DFT results

HSEsol run on YAlCO in R-3m, (11-20) surface, 6.9 Å film finished: VBM depth below vacuum = 3.84 eV
HSE06 hybrid DFT run on BaO₃Ti in P2₁/m, (001) face, slab thickness = 12.6 Å finished: calculated minimum direct band gap = 5.329 eV [lab value: bulk BaO3Ti (tetragonal, P4mm): smallest direct gap = 3.05 eV (single crystal, 298 K, from k^2 extrapolation, optical absorption edge)]
r²SCAN-L run on Ag₁₃In₃ in Amm2 (remark: doubtful) finished: density of electronic states g(E) within roughly 0.4 eV on either side of the Fermi level = 0.262 states/eV per atom
BEEF-vdW run on 1T-PdSe₂, freestanding sheet, layer count 2 finished: workfunction = 5.28 eV [lab value: PdSe2 (puckered pentagonal layered, Pbca): work function = 4.88 eV (film, 20 layers, Kelvin probe force microscopy)]
r²SCAN+rVV10 run on N₂PSnTi₄ in P6̄m2, Nb dopant on a Ti site (site 2 of 2), sublattice concentration 1/16 finished: energy of substitution = 1.08 eV
PET-MAD-S 1.6 (machine-learned potential) run on In2CuAu3Sn3 in P3m1 finished: elastic constant C11 = 95.90 GPa, elastic constant C12 = 65.01 GPa, elastic constant C13 = 58.16 GPa, elastic constant C33 = 92.19 GPa, elastic constant C44 = -11.91 GPa
r2SCAN meta-GGA run on Y2ZnSn in P21/m, (001) surface, 7.9 Å film finished: ⟨dNN⟩ = 2.863 Å, distance between the top and bottom atomic planes of the slab = 6.103 Å, shortest interatomic distance d_min = 2.745 Å
r2SCAN meta-GGA run on CdMgO₆Zn₄ in Cm finished: D_calc = 5.447 g/cm3, ⟨dNN⟩ = 1.982 Å, lattice parameter a = 12.06 Å, cell parameter along the b axis = 3.293 Å, cell parameter along the c axis = 7.832 Å, lattice parameter β (conventional cell) = 104.3 degrees
TASK run on O₂Si in R3̄, Ga dopant on a Si site, 8.33% Ga substitution finished: total magnetic moment per cell = 1 μB, maximum local spin moment = 0.429 μB
r2SCAN meta-GGA run on AuCuGe₂La in I4̄m2, (100) face, slab thickness = 6.4 Å finished: workfunction = 3.94 eV
DFT (PBEsol) run on CrV in Imma, (110) face, slab thickness = 7.0 Å finished: surface energy per unit area = 3.46 J m⁻²
rVV10 run on BrF₆HgP in P1, freestanding sheet, layer count 2 (remark: doubtful) finished: conduction band minimum below the vacuum level = 9.85 eV
r2SCAN meta-GGA run on BiSc₂Se in R3̄m, (101̄0) face, slab thickness = 5.7 Å finished: workfunction = 3.60 eV
r²SCAN+D3(BJ) run on NbSe5 in Cmcm, sheet, 3 layers finished: calculated bandgap = 0.00 eV
DFT-LDA run on In7P2As4Sb in R3m, neutral In vacancy (site 1 of 7), 42-atom cell (remark: doubtful: the moment doesn't fit the electron count, so bands are partly filled on this k-mesh) finished: total magnetic moment per cell = 1.383 μB, maximum local spin moment = 0.414 μB
DFT (PBEsol) run on HfNi₄Si₄Ti₃ in P4̄3m (remark: doubtful) finished: mean electronic dielectric constant ε∞ = 21.08, isotropically averaged refractive index n(λ → ∞) = 4.591
HSE06 hybrid DFT run on AuCuSi₂Y, (100) surface slab, thickness t ≈ 10 Å finished: workfunction = 4.22 eV
DFT (PBEsol) run on Y2FeZnC in P4/mmm, Co substituting for Fe, 1 in 6 finished: energy of substitution = -0.19 eV
r2SCAN meta-GGA run on CdMg₃S₆Zn₂ in R3m, Cl dopant on a S site (site 5 of 6), sublattice concentration 1/18 finished: energy of substitution = 1.26 eV
HSEsol run on PdZn₂Zr₃ in P4/mmm, neutral antisite Zr on the Zn sublattice, calculated in a cell of 24 atoms finished: density of electronic states g(E) within roughly 0.4 eV on either side of the Fermi level = 0.642 states/eV per atom
HSE12 run on TlHfSe2Cl in P21/m finished: calculated minimum direct band gap = 2.039 eV, directional harmonic mean hole mass ⟨1/mh*⟩⁻¹ = 1.242 m_0
PET-OMat-S (machine-learned potential) run on RhPt2Ni2Al5 in P4/mmm (remark: without LO-TO splitting) finished: highest Γ-point phonon frequency = 369 cm⁻¹
PBEsol+U+D4 run on UB2O6 in C2/c, sheet, 2 layers (remark: doubtful: the result may have an error that comes from the set-up or the analysis) finished: directional harmonic mean hole mass ⟨1/mh*⟩⁻¹ = 1.184 m_0
r2SCAN meta-GGA run on Cl₆Na₂PbSr in R3, neutral antisite Na on the Sr sublattice, 40-atom cell, chemical potentials of the pure elements finished: E_form = 4.86 eV
r²SCAN-L run on Sc2BiS in R-3m, Se substituting for S, 1 in 7 (remark: doubtful: it includes the strain energy of another functional's geometry) finished: energy of substitution = 0.49 eV
N12 run on Ir2P3N in P21 finished: formation enthalpy = -0.29 eV/atom
DFT (PBEsol) run on sphalerite TeZn, Pd dopant on a Zn site, sublattice concentration 1/16 finished: energy of substitution = 1.49 eV
HSE06 hybrid DFT run on Co2PtNi in I4/mmm finished: net spin moment = 1.31 μB per atom
r2SCAN meta-GGA run on CdO₄Zn₃ in Pmn2₁, Ag dopant on a Cd site, sublattice concentration 1/4 finished: total magnetic moment per cell = 0.999 μB, maximum local spin moment = 0.265 μB
PET-OMat-S (machine-learned potential) run on Sr3Pd7Al2 in R-3m finished: lowest zone-center optical phonon frequency (negative if imaginary) = 67.35 cm⁻¹
MACE-MPA-0 (machine-learned potential) run on NaNpCO5 in Pmn21, neutral Na interstitial, 32-atom cell, from the pure elements finished: E_form = -1.63 eV
r2SCAN meta-GGA run on ZrTiSn in I4/mmm, (100) surface, 4.0 Å film finished: density of electronic states g(E) within roughly 0.2 eV on either side of the Fermi level = 1.040 states/eV per atom, near-EF spin polarization = 27.77 %